Simulation summary

With r2SCAN+U, we obtain for tetragonal MgCoO<sub>2</sub> (P4/mmm) a bulk modulus K of 180 GPa. Calculations on orthorhombic Ca(VO)<sub>2</sub>(PO<sub>4</sub>)<sub>2</sub> (Fdd2) with r2SCAN+U yield a bulk modulus K of 124 GPa. Calculations on hexagonal ZnTe (P6<sub>4</sub>22) with r2SCAN+rVV10 yield a bulk modulus K of 57 GPa. Experiment gives ZnTe (zincblende, F-43m) a bulk modulus of 51 GPa. Calculations on Na2Te4O9 (P-1) with r2SCAN yield a bulk modulus K of 31 GPa. Calculations on rhombohedral H<sub>3</sub>PO<sub>4</sub> (R3) with r2SCAN+rVV10 yield a bulk modulus K of 16 GPa. With r2SCAN, we obtain for hexagonal Ti<sub>5</sub>Si<sub>3</sub> (P6<sub>3</sub>/mcm) a bulk modulus K of 148 GPa. Measurements on it find a bulk modulus of 140 GPa (single crystal, Hill average of elastic constants measured by resonance). Calculations on monoclinic Ca<sub>2</sub>CrNbO<sub>6</sub> (P2<sub>1</sub>/c) with r2SCAN yield a bulk modulus K of 183 GPa. With r2SCAN, we obtain for orthorhombic ScNiRu (Imma) a bulk modulus K of 179 GPa. Calculations on MnGaSi (P4/nmm) with r2SCAN yield a bulk modulus K of 120 GPa. Calculations on monoclinic Sr<sub>2</sub>Mg<sub>3</sub>H<sub>10</sub> (C2/m) with r2SCAN yield a bulk modulus K of 45 GPa. Calculations on orthorhombic Co<sub>13</sub>Cu<sub>3</sub> (Amm2) with r2SCAN yield a bulk modulus K of 206 GPa. Calculations on monoclinic Ca<sub>6</sub>Co<sub>3</sub>FeO<sub>12</sub> (C2) with r2SCAN+U yield a bulk modulus K of 145 GPa. With r2SCAN+rVV10, we obtain for trigonal Ca<sub>5</sub>O<sub>4</sub>(OH)<sub>2</sub> (P-3m1) a bulk modulus K of 72 GPa. Calculations on Mn12Ge5 (R32) with r2SCAN yield a bulk modulus K of 72 GPa. Calculations on orthorhombic AgMg<sub>2</sub>AlSe<sub>4</sub> (Pmn2<sub>1</sub>) with r2SCAN yield a bulk modulus K of 53 GPa. With r2SCAN, we obtain for tetragonal BaSn<sub>3</sub> (I4/mmm) a bulk modulus K of 38 GPa. With PBEsol, we obtain for orthorhombic FeAl<sub>3</sub>Si<sub>2</sub> (Pbcn) a bulk modulus K of 125 GPa. Calculations on Fe5Pd7 (P4/mmm) with r2SCAN yield a bulk modulus K of 179 GPa. Calculations on ludwigite-type Cu<sub>2</sub>FeO<sub>2</sub>(BO<sub>3</sub>) with r2SCAN+U yield a bulk modulus K of 152 GPa. With r2SCAN, we obtain for cubic FeRh<sub>7</sub> (Fm-3m) a bulk modulus K of 265 GPa. Calculations on Ag2HgSnTe3S (Cm, No. 8) with r2SCAN+rVV10 yield a bulk modulus K of 40 GPa. With r2SCAN, we obtain for rhombohedral Co<sub>2</sub>Sn<sub>3</sub>Se<sub>3</sub> (R-3) a bulk modulus K of 91 GPa. With r2SCAN, we obtain for monoclinic Zn<sub>2</sub>As<sub>2</sub>O<sub>7</sub> (C2/m) a bulk modulus K of 122 GPa. Calculations on monoclinic NiCoS<sub>4</sub> (P2<sub>1</sub>/c) with r2SCAN yield a bulk modulus K of 104 GPa. With r2SCAN, we obtain for cubic Li<sub>6</sub>O(AsO<sub>4</sub>)Br (F-43m) a bulk modulus K of 61 GPa. With PBEsol, we obtain for NaCl-type ScSb a bulk modulus K of 73 GPa. Experiment gives it a bulk modulus of 58 GPa. With r2SCAN+U+rVV10, we obtain for alpha-VO(SO<sub>4</sub>) a bulk modulus K of 62 GPa. Calculations on YFeW2O8 (P-1) with r2SCAN+U yield a bulk modulus K of 152 GPa. Calculations on Si2Te (Cmcm) with r2SCAN+D4 yield a bulk modulus K of 35 GPa. Calculations on trigonal RbInMo<sub>2</sub>O<sub>8</sub> (P-3m1) with r2SCAN yield a bulk modulus K of 32 GPa. With r2SCAN+U, we obtain for alpha-CoV<sub>2</sub>O<sub>6</sub> (C2/m) a bulk modulus K of 60 GPa. With r2SCAN, we obtain for orthorhombic ZrNiZn<sub>4</sub> (Cmcm) a bulk modulus K of 116 GPa.